Simulation summary

According to PET-OMat-S (machine-learned potential), CoPtAl (P3m1, #156) (remark: without LO-TO splitting) has a maximum zone-center phonon frequency (no LO-TO splitting) of 347 cm^-1.

At the PBEsol level, willemite-II Si3N4 (+2% uniaxial strain along [111]) (remark: without LO-TO splitting) shows a maximum zone-center phonon frequency (no LO-TO splitting) of 911 cm^-1. In the lab, unstrained Si3N4 (beta, P63/m) shows a highest zone-centre phonon of 1045 cm⁻¹ (ceramic, 300 K, micro-Raman).